DFT results

- SnPbGe2 (R3m), -0.5% uniaxial strain along [0001]: MACE-MPA-0 (machine-learned potential) volume per atom 30.2 Å³ per atom
- In3Ga (Cmmm), at 1 GPa: DFT (LDA) volume per atom 22.7 Å³ per atom
- orthorhombic Ge9Sn (Imm2): PET-OMat-S (machine-learned potential) volume per atom 25.1 Å³ per atom
- B20 CoSi: DFT-PBE a 4.429 Å, density ρ 6.652 g/cc, mean NN distance 2.316 Å, shortest Co nearest-neighbour distance 2.316 Å, first-shell Co bond distance (max.) 2.724 Å [observed: a = 4.444 Å (B20), density 6.6 g/cm³ (cubic)]
- rutile-type SiO2, +6.75% shear, axes [001] and [110]: DFT-PBE (remark: doubtful: the differences between the cells may be largely numerical noise or rounding) electron band mass 0.42 mₑ [observed: SiO2 (amorphous): electron mass 0.5 m_e (film, tunnelling effective mass, thermally grown thin oxide, Fowler-Nordheim tunnelling)]
- orthorhombic NaO4Cl: PBE0@PBE calculated VBM–CBM gap 8.48 eV
- trigonal PbMgSeTe (P3m1): MACE-MPA-0 (machine-learned potential) formation energy -0.69 eV atom⁻¹
- monoclinic Nb12Pt2AgAl (P2/m): DFT-PBE density ρ 9.698 g/cc, mean NN distance 2.659 Å, a 7.350 Å, lattice parameter b 5.184 Å, c 7.370 Å, lattice angle β of the conventional cell 90.13 °
- monoclinic TiV2NbO8 (C2/m): DFT-PBE bulk modulus K 207 GPa
- orthorhombic ZnGePAs (I2_12_12_1), -2% strain applied along the [010] axis: HSE06@PBE calculated VBM–CBM gap 1.26 eV
- trigonal Al3As2Sb (P3m1): DFT-PBE (remark: doubtful) mean high-frequency relative permittivity 10.75, zero-frequency electronic refractive index (directional average) 3.279
- hexagonal Nb4CN3 (P-6m2): DFT (LDA) volume per atom 10.7 Å³ per atom
- MnFeBr4, 2D sheet, at the lattice parameters of MnFeCl4: DFT-PBE work function Φ 5.12 eV
- hexagonal CoPt (P6_3/mmc): DFT (LDA) volume per atom 12.8 Å³ per atom [observed: CoPt (P4/mmm): volume 13.34 Å³/atom (diffraction)]
- tetragonal Mg2ZrTiO6 (P4/mmm): SevenNet-l3i5 (machine-learned potential) (remark: without LO-TO splitting) maximum zone-center phonon frequency (no LO-TO splitting) 886 1/cm
- rhombohedral Ru4Ge3Si (R3): PET-MAD-S 1.6 (machine-learned potential) second-order elastic constant C44 57.01 GPa
- RbKSn2O3 (R-3m), +0.5% biaxial strain in the (0001) plane: DFT-PBEsol a 6.126 Å, c 14.35 Å, density ρ 4.380 g/cc, mean NN distance 2.332 Å, shortest O nearest-neighbour distance 2.058 Å, first-shell O bond distance (max.) 2.058 Å
- Ca3Ag3P2Bi (P-6): DFT-PBE (remark: without LO-TO splitting) maximum zone-center phonon frequency (no LO-TO splitting) 222 1/cm
- monoclinic Zn2As2O7 (C2/m): DFT-PBEsol volume per atom 11.9 Å³ per atom [observed: Zn2As2O7 (C2/c): volume 12.13 Å³/atom (240 K, diffraction)]
- TiW2 (Cmmm), -0.75% biaxial strain in the (001) plane: EAM (force field) elastic strain energy 2.539 meV atom⁻¹, mean biaxial stress (tension positive) -3.355 GPa
- rhombohedral Sc2PbSnO6 (R-3): MACE-MPA-0 (machine-learned potential) volume per atom 14.6 Å³ per atom
- orthorhombic SnSiO4 (C222_1): DFT-PBE hole effective mass (harmonic mean over directions) 4.045 mₑ
- rhombohedral Al2Ni3P (R-3m): DFT-PBE D(E) averaged from about 0.2 eV below to about 0.2 eV above E_F 0.395 states/eV per atom
- orthorhombic InAl4As4Sb (Imm2): DFT (LDA) electron band mass 0.12 mₑ